DFT results

| Compound | Symmetry | Case | Functional | Remark | Result | measured |
|---|---|---|---|---|---|---|
| AlCuPt2Co2 | No. 99 | - | LDA+SOC | - | N(E) within ~0.2 eV of EF 0.907 states/eV per atom; largest single-site spin moment (m_max) 1.797 Bohr magnetons; max. abs. orbital moment on a single atom 0.080 Bohr magnetons | - |
| SrCl4 | No. 2 | - | r²SCAN+D3(BJ)-ATM | - | lowest optical phonon frequency at Γ (imaginary shown as negative) 50.37 1/cm; mean electronic dielectric constant ε∞ 3.355; directionally averaged long-wavelength refractive index 1.832 | - |
| Au3SiF7 | No. 8 | on the lattice of Ag3SiF7 | DFT (LDA) | - | N(E) within ~0.4 eV of EF 0.249 states/eV per atom | - |
| NaAlS2 | C2 | - | DFT-PBEsol | - | directionally averaged hole effective mass (harmonic mean) 1.927 m₀; arithmetic mean of the Voigt and Reuss shear moduli 5.11 GPa; E_VRH 13.64 GPa; Poisson's ratio from the Hill-averaged bulk and shear moduli 0.334; longitudinal wave speed cL in a polycrystal 3.748 km s⁻¹ | - |
| HfBaF6 | No. 166 | - | PET-MAD-S 1.6 (machine-learned potential) | - | bulk modulus B0 57 GPa | - |
| ZnSr4 | No. 221 | - | DFT-PBEsol | - | volume per atom 47 Å³ per atom | - |
| NbScO4 | No. 88 | - | r²SCANh | - | calculated minimum vertical band gap 5.051 eV | NbScO4 (P2/c): optical gap 4.8 eV (from a fit with excitons, not a Tauc plot, at room temperature, by diffuse reflectance, on a powder) |
| PtFrH | No. 63 | - | B1WC | - | calculated E_gap 1.4 eV | - |
| ZrInSeS | R3m | - | optB88-vdW | - | ΔHf -1.2 eV/atom | - |
| ScInS2 | P63/mmc | -4.5% biaxial strain in the (0001) plane, other dimensions held | PBEsol+D3(BJ)-ATM | - | ΔE vs. the undeformed cell 38.36 meV per atom; mean biaxial stress (tension positive) -7.355 GPa | - |
| TiVGe | Ima2 | - | rev-vdW-DF2 | doubtful: it includes the strain energy of another functional's geometry | ΔHf -0.3 eV/atom | - |
| LuSc3O6 | R-3 | - | DFT (r2SCAN) | without LO-TO splitting | top zone-centre optical mode 646 1/cm | - |